Calculated properties

Calculations on a (11-20)-oriented O3-NaScO2 surface (space group R-3m, rhombohedral) (4.7 Å film) with RPBE (remark: doubtful: it includes the strain energy of another functional's geometry) yield a surface energy σ of 1.52 J/m^2.

With BLYP, we obtain for ScTaAl2 (space group Pmn21) (remark: doubtful: it includes the strain energy of another functional's geometry) a ΔH_f of -0.22 eV atom⁻¹.

With PBEsol, we obtain for a sheet of NiSnBr6 (space group R3) (1 layer) (remark: doubtful: it includes the strain energy of another functional's geometry) a ΔH_f of -0.73 eV atom⁻¹.

Calculations on a (11-20)-oriented SrMg2N2 surface (space group P-3m1, trigonal) (5.5 Å film) with PBE+D3(BJ) yield an ionization energy of 2.65 eV.

With SCAN, we obtain for a two-dimensional (2D) nanosheet of rhombohedral molybdenum diselenide (4 layers) (remark: doubtful) an EA of 4.22 eV.

Calculations on phosphorus at the oxygen position (next to 1 Al, 1 Cd and 2 In) in CdInAlO4 (space group Imma, orthorhombic) (1 in 16) with MACE-MPA-0 (machine-learned potential) yield a substitutional energy of 5.60 eV.

With rev-vdW-DF2, we obtain for Ge2BiSb3Te8 (space group Cm, monoclinic) a ΔH_f of -0.13 eV atom⁻¹.

With PBE, we obtain for titanium at the antimony position (site 1 of 2) in trigonal GST-147 (25% Ti) a net spin magnetization integrated over the cell of 1.001 μ_B and a largest atomic spin magnetic moment of 0.751 μ_B.

Calculations on LiBiCl2Br2 (space group Cmmm, orthorhombic) with MACE-MPA-0+D3(BJ) (machine-learned potential) (remark: without LO-TO splitting) yield a highest phonon wavenumber at q = 0 (without LO–TO splitting) of 257 cm^-1.

With LDA, we obtain for RhCo (space group Pmmn, orthorhombic) an isotropic Poisson ratio (VRH) of 0.304, a speed of sound (longitudinal, polycrystalline) of 6.168 km s⁻¹, a transverse acoustic velocity v_T in polycrystalline form of 3.273 km s⁻¹ and a θ_D^el of 478.2 K.

Calculations on a film with its surfaces parallel to the (11-20) planes of Y2C (diyttrium carbide) (about 7 Å thick) with PBE yield an E_vac − E_F of 2.78 eV.

Calculations on ordered Ta0.5Nb0.5N (space group Imm2, orthorhombic) with r2SCAN+rVV10 yield a DOS near E_F (about ±0.4 eV) of 0.066 states/eV per atom.

With LDA, we obtain for a neutral vacant oxygen site (site 2 of 6) in ordered Hf0.25Zr0.75O2 (space group Pmm2, orthorhombic) (24-atom cell) a mean outward relaxation of the nearest neighbours around the defect of -0.050 angstrom and a largest host-atom relaxation distance of 0.141 angstrom.

Calculations on Cu3Sn (space group P63/mmc, hexagonal) with PBEsol (remark: doubtful: it includes the strain energy of another functional's geometry) yield a ΔH_f of -0.02 eV atom⁻¹. When Cu3Sn (phase not stated) is measured, the formation enthalpy is -8 kcal/mol (298 K).

Calculations on a neutral vacant aluminum site (site 3 of 4) in IrAl (space group P3m1, trigonal) (under -3% of biaxial strain in the (0001) plane, 32-atom cell, Al-rich) with PBE yield a formation energy of 1.32 eV.

With MACE-MPA-0 (machine-learned potential), we obtain for phosphorus at the selenium position (site 2 of 3) in Mg2Hg2TeSe3 (space group R3m, rhombohedral) (1 in 12) a substitutional energy of 1.15 eV.

With HSE06, we obtain for a two-dimensional (2D) nanosheet of Ge4H a computed energy gap of 0.81 eV.

Calculations on ferroelectric lithium tantalate (space group R3c, rhombohedral) with RPBE yield a mean atomic volume of 11.2 Å³/atom. When LiTaO3 (R3c) is measured, the volume is 10.56 Å³/atom (diffraction).

Calculations on fluorine at the oxygen position (4-fold site) in hexagonal lanthana (1 in 18) with PBE yield a unit-cell parameter a of 3.953 angstrom, a unit-cell parameter c of 6.194 angstrom, a mean distance between the dopant and its 4 nearest neighbours of 2.514 angstrom and a per-atom volume change ΔV/V_0 of 0.521 %.

Calculations on a (001)-oriented Ta2NbC3 surface (space group I4/mmm, tetragonal) (20.2 Å film) with PET-OMAD-S (machine-learned potential) yield a surface energy σ of 1.55 J/m^2.

With PBEsol, we obtain for NaSr3IrO6 (space group R-3c, rhombohedral) a mean atomic volume of 13.8 Å³/atom. When it is measured, the volume is 14.08 Å³/atom (diffraction).

Calculations on indium at the cadmium position in ZnCdGe2P4 (space group I-4, tetragonal) (1 in 4) with MACE-MPA-0 (machine-learned potential) yield a substitutional energy of 0.23 eV.

With revTPSS, we obtain for TaNb3PN3 (space group Pm, monoclinic) (remark: doubtful: it includes the strain energy of another functional's geometry) a ΔH_f of -0.98 eV atom⁻¹.

Calculations on a (100)-oriented collapsed tetragonal Ca122 surface (space group I4/mmm, tetragonal) (7.9 Å film) with optB88-vdW (remark: doubtful) yield a DOS near E_F (about ±0.2 eV) of 1.091 states/eV per atom.

Calculations on antimony at the lead position in a sheet of PbBr2 (lead(II) bromide) (6.25% Sb) with HSE06 yield an EA of 4.15 eV.

Calculations on a (100)-oriented TiTa2W3 surface (space group P2/m, monoclinic) (5.6 Å film) with EAM (force field) yield a surface energy σ of 2.79 J/m^2.

With PET-MAD-S 1.6 (machine-learned potential), we obtain for a (100)-oriented Hf2Zr2AuCu surface (space group C2/m, monoclinic) (11.2 Å film) a surface energy σ of 2.48 J/m^2.

With PBE, we obtain for a neutral O vacancy in alpha-cristobalite SiO2 (space group P41212) (24-atom cell) (remark: doubtful) a largest host-atom relaxation distance of 0.934 angstrom.

With r²SCAN, we obtain for a two-dimensional (2D) nanosheet of ZrTe2 (zirconium ditelluride) (space group P-3m1, trigonal) (1 layer) an E_vac − E_F of 4.92 eV.

Calculations on a neutral vacant gallium site (site 3 of 4) in InGa2As3 (space group P1, triclinic) (24-atom cell, from the pure elements) with PET-OMat-S (machine-learned potential) yield a formation energy of 2.89 eV.

Calculations on a neutral vacant tellurium site (site 2 of 2) in Mg6SeSTe4 (space group C2/m, monoclinic) (36-atom cell) with PBE0 yield a computed largest E_g near the Fermi energy of 1.458 eV and a computed electronic gap between occupied and empty levels of 1.458 eV.

With MACE-MPA-0 (machine-learned potential), we obtain for the neutral lithium interstitial in pyrite-type magnesium peroxide (24-atom cell, Mg-rich) a formation energy of -0.59 eV.